compound & space group & system & functional & remark & result & experiment \\
\hline
trigonal MoS₈VW₂ & P3m1 & at 1 GPa & LDA & - & calculated VBM–CBM gap 0.00 eV & - \\
tetragonal Fe₆MnPdPt₂ & P4mm & [001] axis strained uniaxially by +1% & PBEsol & - & electronic density of states near the Fermi level (within about 0.2 eV) 0.906 states/eV per atom; spin polarization around the Fermi energy -18.22 %; highest spin magnetic moment among all atomic sites 2.880 μB; total energy per atom referenced to zero strain 0.506 meV per atom; uniaxial stress (+ tensile, − compressive) 1.167 GPa & - \\
tetragonal O₃Y₂ & P4₂/mcm & cell parameters taken from Bi₂O₃ & r2SCAN & - & calculated minimum direct band gap 0.836 eV & unstrained O3Y2 (Ia-3): band gap = 5.6 eV (approximate value) \\
monoclinic N₂OSiZr & Cc & - & MACE-MPA-0 (machine-learned potential) & - & lowest zone-centre optic mode frequency (negative when imaginary) 108.9 cm-1 & - \\
BaPbSn2O6 & P4/mmm & +1% uniaxial strain along [001], other dimensions held & PBE0 & - & calculated VBM–CBM gap 3.32 eV & - \\
rhombohedral Li₂MgMn₃O₈ & R3̄m & -2.4% (0001) biaxial strain & LAK & - & highest spin magnetic moment among all atomic sites 2.930 μB & unstrained Li2MgMn3O8 (cation-ordered cubic spinel, P4332): ordered moment = 3 μB (powder, for Mn, 1.8 K, SQUID magnetisation isotherm up to 7 T) \\
monoclinic BiSbTe₃ & C2/m & - & PBE+D3(BJ) & doubtful & electronic density of states near the Fermi level (within about 0.2 eV) 0.040 states/eV per atom & - \\
tetragonal Co₄Fe₇Ni₃ & P4/mmm & - & PBE & - & cell volume per atom 11.5 Å^3/atom & - \\
Sc2InN3 & C2/m & -0.8% biaxial strain in the (001) plane & LDA & - & longest N–X distance (X = first-shell neighbor) 2.362 Å; out-of-plane strain normal to (001) 0.569 % & - \\
rhombohedral I₄PbSn & R3̄m & +1.5% (0001) biaxial strain & optB88-vdW & - & hole conductivity effective mass (directional harmonic mean) 0.884 mₑ; total energy per atom referenced to zero strain 1.554 meV per atom; half-trace of the in-plane stress tensor (compression negative) 0.373 GPa & - \\
monoclinic BrClH₄MnO₂ & Cm & - & PBE & doubtful & electron effective mass m* 2.55 mₑ & - \\
rhombohedral CNbSiTi & R3m & - & r2SCAN & - & electronic density of states near the Fermi level (within about 0.2 eV) 0.571 states/eV per atom; average band velocity magnitude at EF 4.438 10⁵ m/s & - \\
rhombohedral GaInN₅Y₃ & R3m & - & PBE & - & calculated VBM–CBM gap 1.26 eV & - \\
BaSrMo2O6 & P4/mmm & - & PBEsol & doubtful & electronic density of states near the Fermi level (within about 0.2 eV) 0.353 states/eV per atom & - \\
AgScTe2 & P-4m2 & at 1 GPa & PBE & - & cell volume per atom 33.7 Å^3/atom & - \\
Pd & - & - & MACE-MPA-0 (machine-learned potential) & - & cell volume per atom 15.5 Å^3/atom & volume = 14.75 Å³/atom (diffraction) \\
GaIn₂Te₃ & - & 2D sheet & rSCAN & - & electron affinity (EA) 3.74 eV & - \\
InAlPSb & R3m & +1% biaxial strain in the (0001) plane & LDA & - & lowest zone-centre optic mode frequency (negative when imaginary) 52.15 cm-1 & - \\
orthorhombic InN₂Sc & Pna2₁ & - & PBEsol & - & cell volume per atom 14.8 Å^3/atom & - \\
In2GaAlSb4 & P3m1 & - & PBE & - & GH 22.68 GPa; polycrystalline Young's modulus (Hill) 57.44 GPa; elastic modulus C11 73.03 GPa; elastic modulus C12 28.03 GPa; elastic modulus C13 19.68 GPa; elastic modulus C33 88.54 GPa & - \\
monoclinic Al₃B₅N₈ & Pm & - & PBE+D3(BJ) & - & cell volume per atom 9.7 Å^3/atom & - \\
merenskyite (PdTe₂) & - & at 1.5 GPa & r2SCAN & - & cell parameter a 4.048 Å; cell length c 5.152 Å; density 8.213 g/cm^3; mean NN distance 2.711 Å; shortest bond length from Te to its first coordination sphere 2.711 Å; longest Te–X distance (X = first-shell neighbor) 2.711 Å & PdTe2 (Cd(OH)2 (C6) type, P-3m1) at ambient pressure: density = 8.3 g/cm³ (single crystal, X-ray density); PdTe2 (P-3m1) at ambient pressure: a = 4.03, c = 5.12 Å \\
monoclinic Mo₃N₄Ti & P2/m & - & MACE-MPA-0 (machine-learned potential) & - & GH 169.5 GPa; polycrystalline Young's modulus (Hill) 441.5 GPa & - \\
rhombohedral AlMgO₄Sc & R3m & - & PBEsol0 & - & calculated VBM–CBM gap 6.69 eV & - \\